Computed values

MN12-SX gives orthorhombic N6Sr (Fddd) (at 5 GPa) a calculated smallest direct gap of 5.107 eV. hybrid DFT (HSE06) gives Li3VO4 (I-42m) a calculated smallest direct gap of 5.811 eV. In experiments on Li3VO4 (Pmn21), the optical gap is 3.87 eV (single crystal, UV-visible transmission edge). DFT (r2SCAN) predicts that InGaAlAs3 (P3m1) (+3% uniaxial strain along [0001], other dimensions held) has a calculated smallest direct gap of 0.405 eV. DFT (LDA) gives tetragonal CaSnTe2 (P4/mmm) (ε_biax = -1.5% in the (001) plane) (remark: doubtful: the gap is so narrow that the bands may be crossed or inverted) a calculated smallest direct gap of 0.102 eV.